First-principles data

| crystal | symmetry | case | theory | remark | calculated band gap E_g [eV] | expt. |
|---|---|---|---|---|---|---|
| monoclinic ordered Cd0.5Zn0.5S | Cm | - | HSE06 hybrid DFT | - | 2.51 | - |
| tetragonal SrZn2P2 | I4/mmm | - | r²SCAN+D4 | - | 0.48 | SrZn2P2 (P-3m1): optical gap = 1.7 eV (an indirect gap, at an unstated temperature, from a diffuse-reflectance Tauc plot, on a powder) |
| tetragonal Mg2Pt(101) | I4/mcm | film thickness 14.7 Å | rMS-RPBEl | - | 0.00 | - |
| BaPdO3 | P63mc | (10-10) surface, 9.8 Å film | r2SCAN meta-GGA | - | 1.79 | - |
| monoclinic SnH2F2 | P21 | - | HSE06+D3(BJ) | - | 4.56 | - |
| tetragonal La2AgCu(110) | P4/mmm | film thickness 7.9 Å | HSE06 hybrid DFT | - | 0.00 | - |
| GaAlN2 | Pna21 | (010) surface, 15.7 Å film | HSE06 hybrid DFT | - | 3.88 | - |
| orthorhombic La3PSe2(001) | Immm | film thickness 19.2 Å | HSEsol | - | 0.00 | - |
| trigonal Ca2SnTe3(11-20) | P-3m1 | film thickness 4.5 Å | HISS | - | 2.92 | - |
| monoclinic LuSbI6 | C2 | nanosheet, 2-layer-thick film | DFT-LDA | - | 2.57 | - |
| MoIr3 | P63/mmc | - | mBEEF | - | 0.00 | - |
| tetragonal Cd4AsSe2I | I-42m | - | r2SCAN meta-GGA | - | 0.85 | - |
| WAu2 | Cmcm | - | r2SCAN meta-GGA | - | 0.00 | - |
| ScTe2 | C2/m | - | DFT-LDA | - | 0.00 | - |
| monoclinic BaCaZn(110) | C2/m | film thickness 8.5 Å | HSE06 hybrid DFT | - | 0.00 | - |
| orthorhombic LaGa2Al4(100) | Cmmm | film thickness 4.2 Å | HSE06 hybrid DFT | - | 0.00 | - |
| orthorhombic Sr2CaGa2Ge2(010) | Immm | film thickness 9.2 Å | r²SCAN-L | - | 0.00 | - |
| rhombohedral lithium antimonate(11-20) | R-3c | film thickness 7.8 Å | HISS | - | 3.68 | - |
| cubic TiTaW2(110) | F-43m | film thickness 9.0 Å | HSE06 hybrid DFT | - | 0.00 | - |
| MoIr | - | (110) surface slab, ~10 Å slab cut parallel to {100} of the cubic parent structure, with Co occupying the outermost Ir sites | HSEsol | - | 0.00 | - |
| monoclinic AlB3N2P2 | Cm | - | evGW0@r²SCAN | - | 2.80 | - |
| rhombohedral LuSF(11-20) | R-3m | film thickness 3.9 Å | HSE06 hybrid DFT | - | 4.26 | - |
| monoclinic ZrSn4S10 | C2/m | nanosheet, 2-layer-thick film | rVV10 | - | 0.85 | - |
| hexagonal Ta4C2SbAs(11-20) | P-6m2 | film thickness 6.6 Å | DFT (PBEsol) | - | 0.00 | - |
| tetragonal Sc2Pd2Ag(100) | P4/mbm | film thickness 3.7 Å | HSE06 hybrid DFT | - | 0.00 | - |
| hexagonal Ba2SrAu6(10-10) | P6/mmm | film thickness 7.1 Å | HISS | - | 0.00 | - |
| ZnSe | P42/mnm | - | B1WC | - | 2.35 | ZnSe (sphalerite, F-43m): band gap = 2.58 eV (at Γ) |
| orthorhombic NbNiTe5 | Cmcm | - | HSEsol | - | 0.00 | - |
| Ta2WMn | - | (100) surface slab, ~9 Å slab cut parallel to {110} of the cubic parent structure, with Re occupying the outermost Mn sites | HSE06 hybrid DFT | - | 0.00 | - |
| tetragonal Sr2CoPtO6 | I4/m | - | HSE06 hybrid DFT | doubtful | 0.40 | - |
| rhombohedral Pd5Sn(10-10) | R32 | film thickness 8.3 Å | HSE12s | - | 0.00 | - |
| Zr4GeSi | P4/mcc | (101) surface, 8.3 Å film | DFT (PBEsol) | - | 0.00 | - |